Simulation summary

[optB86b-vdW] HfSSe in C2/m, no. 12, strained +1.2% in shear between [010] and [100]: m_h* (harmonic average over directions) = 0.303 mₑ
[AM05] Mg2Ge2N3Cl3 in R3, no. 146, +3.6% (10-10) biaxial strain (remark: doubtful): m_h* (harmonic average over directions) = 0.937 mₑ
[GGA-PBEsol] tungsten(IV) sulfide (WS2), free-standing 2D crystal: average in-plane Young's modulus of the sheet = 148.4 N/m
[GGA-PBEsol] cobalt monoselenide (CoSe) in P63/mmc, no. 194: volume = 14 Å³/atom [experimental value: volume 15.12 Å³/atom (diffraction)]
[GGA-PBE] LaYTi2O6 (lanthanum yttrium titanium oxide) in Pm, no. 6, lattice parameters set to LaYSc2O6 values: density of electronic states g(E) within roughly 0.2 eV on either side of the Fermi level = 0.304 states/eV per atom, spin polarization P close to the Fermi level = 98.41 %, largest single-site spin moment (m_max) = 0.771 μB
[DFT-LDA] intermetallic CoFe in P2/c, no. 13: density of electronic states g(E) within roughly 0.2 eV on either side of the Fermi level = 1.341 states/eV per atom, spin polarization P close to the Fermi level = -40.45 %, largest single-site spin moment (m_max) = 2.314 μB [experimental value: CoFe (ordered CsCl type, Pm-3m): ordered moment 3.05 μB (for Fe, approximate)]
[GGA-PBE] W5Ge3Si7 in Fmm2, +1.5% biaxial strain in the (001) plane: volume = 15 Å³/atom
[DFT-LDA] intermetallic RuNi in P3m1, no. 156: magnetization M = 0.0 μB per atom
[GFN1-xTB (tight binding)] Ge5Si9 in R3m, no. 160: calculated E_g^dir = 0.854 eV
[GGA-PBE] intermetallic Ag5CuBi2 in Pmm2, no. 25: enthalpy of formation = 0.1 eV/atom
[SevenNet-0 (machine-learned potential)] SnTl2GeCl6 in Pm, no. 6: enthalpy of formation = -1.1 eV/atom
[MACE-MPA-0 (machine-learned potential)] RuPtGeSi in Pmn21, no. 31 (remark: doubtful: it relaxed to a cell whose proportions differ from the given one's by over 8%; without LO-TO splitting): highest optical phonon frequency at Γ = 353 cm^-1
[PET-OMAD-S (machine-learned potential)] Ba3ZrTi2O9 (barium zirconium titanium oxide) in Cmmm, no. 65, -1.6% [100] uniaxial strain: volume = 13 Å³/atom
[DFT-LDA] HgCdS2 in P3m1: enthalpy of formation = -0.6 eV/atom
[r2SCAN meta-GGA] CdZnTe2 (cadmium zinc telluride) in I-42d, no. 122: K_0 = 45 GPa
[GGA-PBEsol] intermetallic HfVRe in Imma, no. 74: a-axis length = 5.160 Å, lattice parameter b = 5.189 Å, c = 7.296 Å, density = 14.13 g/cm3, average nearest-neighbor distance ⟨d_NN⟩ = 2.729 Å, minimum distance from V to its nearest neighbors = 2.580 Å
[GGA-PBE] MnFe2CoNi2 in P2/m (remark: doubtful): magnetization M = 2.0 μB per atom
[PET-MAD-S 1.6 (machine-learned potential)] TiVSi4 in F222: K_0 = 152 GPa
[PW91] TiGe2O6 in C222 (remark: doubtful): m_h* (harmonic average over directions) = 3.528 mₑ
[HSE06@PBE] K2NaGaP2 (potassium sodium gallium phosphide) in Ibam, no. 72, ε = +3% along [010], all other strain components zero: calculated E_gap = 1.8 eV
[vdW-DF-cx] intermetallic AlCu in P4/mmm, no. 123, +2.25% biaxial strain in (001), no Poisson relaxation (remark: without LO-TO splitting): highest optical phonon frequency at Γ = 238 cm^-1
[GGA-PBEsol] rock-salt boron nitride (remark: doubtful: it includes the strain energy of another functional's geometry): relative energy vs. the wurtzite polymorph = 1667 meV per atom
[GGA-PBE] TaVO5 (tantalum vanadium oxide) in I4mm, no. 107: volume = 17 Å³/atom [experimental value: TaVO5 (Pnma): volume 16.19 Å³/atom (diffraction)]
[GGA-PBEsol] HgZnOSe in P3m1: density of electronic states g(E) within roughly 0.2 eV on either side of the Fermi level = 0.316 states/eV per atom, mean Fermi velocity ⟨v_F⟩ = 2.841 10⁵ m/s
[GGA-PBEsol] In5P3As2 in Cm, no. 8: volume = 26 Å³/atom
[GGA-PBE] KTe2O6 in Fd-3m, no. 227: volume = 16 Å³/atom [experimental value: KTe2O6 (C2/m): volume 14.34 Å³/atom (diffraction)]
[Stillinger-Weber (force field)] Zn3Se2Te in Imm2, no. 44: K_0 = 75 GPa
[GGA-PBEsol] As4Se4BrClI2, free-standing 2D crystal, uniaxial Δa/a_0 = +2.25% at fixed transverse dimensions, with a the shortest lattice vector: m_h* (harmonic average over directions) = 1.110 mₑ, strain energy = 2.511 meV per atom, σ_2D (uniaxial, tensile positive) = 1.261 N/m
[GGA-PBEsol] EuTiO3 in Pm-3m (remark: doubtful): density of electronic states g(E) within roughly 0.2 eV on either side of the Fermi level = 0.746 states/eV per atom, spin polarization P close to the Fermi level = 73.97 %
[SCAN] antimony dioxide (SbO2) in P42/mnm, no. 136: density of electronic states g(E) within roughly 0.2 eV on either side of the Fermi level = 0.301 states/eV per atom
[rev-vdW-DF2] CdPTe3 in R-3, no. 148, strained +5.4% in shear between [1-100] and [11-20]: average nearest-neighbor distance ⟨d_NN⟩ = 2.535 Å, minimum distance from Te to its nearest neighbors = 2.474 Å, longest Te bond length in the first coordination shell = 2.499 Å
[r2SCAN meta-GGA] TiPdSi2 (titanium palladium silicide) in P4/mmm, no. 123, lattice parameters set to TiNiSi2 values: density of electronic states g(E) within roughly 0.2 eV on either side of the Fermi level = 0.441 states/eV per atom, mean Fermi velocity ⟨v_F⟩ = 4.618 10⁵ m/s